DFT results

* Mg2HfTa3N6 (P63/mcm, hexagonal), neutral point defect V_N, N-rich: r2SCAN formation energy E_f 3.56 eV
* Zn2AuGaO4 (I-42m), (101) surface: r2SCAN surface formation energy 0.70 J/m2
* SrNi4O8 (R-3m, rhombohedral): r2SCANh calculated minimum direct band gap 1.20 eV, ρ_calc 4.56 g/cc, decomposition energy ΔEd (compound minus competing phases) 37 meV per atom
* CrNbO4 (I41md, tetragonal): r2SCAN shear modulus G 107 GPa, modulus of elasticity 278 GPa; vs measured: CrNbO4 (alloy, P42/mnm): shear modulus 100 GPa, Young's modulus 253 GPa
* NiRh2O4 (I41md): r2SCAN+U largest site-resolved magnetic moment 1.63 μ_B, Js 0.00 T, energy by which FM order is favored over the best competing order -1 meV per magnetic atom
* BaPdBi (Pnma, orthorhombic): PBEsol heat of formation -0.75 eV per atom
* SrCa3Ti4O12 (Pm, monoclinic): r2SCAN ρ_calc 4.31 g/cc, decomposition energy ΔEd (compound minus competing phases) 10 meV per atom, E_coh 6.48 eV per atom
* BaAg2SiSe4 (I-42m): r2SCAN+rVV10 magnetic moment per atom 0.00 Bohr magnetons per atom
* Ta54P (P4/mmm), no spin: r2SCAN atomic volume 18.1 Å^3/atom
* Mg2Pt3In (Cmmm): r2SCAN+rVV10 elongation of the equilibrium crystal habit 1.02, flatness of the equilibrium crystal habit 1, weighted surface energy of the Wulff shape 1.526 J/m2, formation energy of a 5-nanometer particle -0.592 eV per atom, sphericity Ψ of the equilibrium particle shape 0.92
* Y16Mo15SbO48 (P-1, triclinic): r2SCAN+U calculated electronic band gap 2.25 eV
* triclinic BiTaO4, point defect Cu_i: r2SCAN, against HSE06's band edges donor ionization energy ΔED from the conduction band edge 0.72 eV, acceptor CTL w.r.t. VBM 3.46 eV, distance of the deepest charge transition level from the closer band edge 1.97 eV
* Fe3Co3Si2(11-20) surface (R3m, rhombohedral): RPBE E_ads(N) from RPBE -0.51 eV
* Ho3GaO6(110) surface (Cmc21, orthorhombic): the study of adsorption in HSE06 (starting from r2SCAN's structures) (remark: at this coverage) hydrogen adsorption energy calculated with the HSE06 hybrid functional 1.12 eV
* Nb5Sb4 (I4/m): r2SCAN+rVV10 atomic volume 21.2 Å^3/atom; vs measured: volume 21.02 Å³/atom (diffraction)
* Hg2MoO3(SeO3) (Pbcm, orthorhombic): r2SCAN K0 51 GPa
* IrO3 (R-3c), interstitial H: PBEsol binding energy of a single interstitial H atom 1.76 eV, ΔV_rel(H_i) 1.8 Å^3, change in total magnetic moment of the cell on adding one H atom 0.00 μ_B
* Zr3NiAs2(013) surface (Pnma, orthorhombic), no spin: r2SCAN surface formation energy 1.44 J/m2
* SrZrN2 (R-3m, rhombohedral): HSE06 calculated minimum direct band gap 1.72 eV, ρ_calc 5.95 g/cc
* Sc3GaN (Pm-3m, cubic): PBEsol shear modulus G 94 GPa, modulus of elasticity 223 GPa
* Rh2Ir3 (I4/mmm, tetragonal): r2SCAN magnetic moment per atom 0.00 Bohr magnetons per atom
* Na2Mo2O5(SeO3)2 (C2/c, monoclinic): HSE06 heat of formation -1.56 eV per atom
* Ca11Cu4In9 (Cmmm, orthorhombic): r2SCAN+rVV10 calculated electronic band gap 0.00 eV
* Ga10Ge2O19 (P1, triclinic): r2SCAN K0 101 GPa